Calculated properties

ScAlN2 [P4/nmm]
functional: r2SCAN meta-GGA
heat of formation: -1.75 eV per atom

CaRh2P2 [I4/mmm]
functional: DFT (PBE)
cell volume per atom: 16.1 Å^3/atom

B11 CuTi, biaxially strained by +3% in the (001) plane, cell otherwise fixed
functional: DFT-LDA
near-Fermi-level density of states (DOS, window half-width ≈ 0.2 eV): 0.642 states/eV per atom
average electron speed at the Fermi level: 3.662 10⁵ m/s

Ni3Si [Pm-3m], at 1.5 GPa
functional: DFT (PBEsol)
average electron speed at the Fermi level: 1.671 10⁵ m/s
ħω_p (directional average): 1.856 eV
ρ0λ averaged over transport directions: 24.11 10⁻¹⁶ Ω m²

TiHf₂C₃ [P3̄m1, trigonal]
functional: DFT (PBEsol)
near-Fermi-level density of states (DOS, window half-width ≈ 0.2 eV): 0.147 states/eV per atom
Voigt–Reuss–Hill shear modulus: 185.3 GPa
Young's modulus E in the Hill approximation: 446.2 GPa
single-crystal elastic constant C11: 493.3 GPa
single-crystal elastic constant C12: 124.6 GPa
single-crystal elastic constant C13: 137.4 GPa

shandite-type Sn₂Ni₃S₂ [R3̄m, rhombohedral], biaxially strained by +1.5% in the (0001) plane, cell otherwise fixed
functional: DFT (PBEsol)
near-Fermi-level density of states (DOS, window half-width ≈ 0.2 eV): 0.505 states/eV per atom
E_strain: 3.849 meV/atom
mean biaxial stress (tension positive): 2.489 GPa

Heusler GaPd₂Sc
functional: DFT (PBEsol)
cell volume per atom: 15.6 Å^3/atom
expt.: volume = 15.97 Å³/atom (diffraction)

PbAs₂O₆ [P3̄1m, trigonal], lattice fixed to that of HgAs₂O₆
functional: HSE06@PBE
calculated lowest direct band-gap energy E_dir: 3.419 eV